DFT results

We ran r²SCAN on tetragonal ZrNi2Si2 (I4/mmm) (+1% (001) biaxial strain) and found that its volume per atom is 13.7 Å3/atom. As measured, unstrained ZrNi2Si2 (I4/mmm) has a volume of 13.61 Å³/atom (diffraction).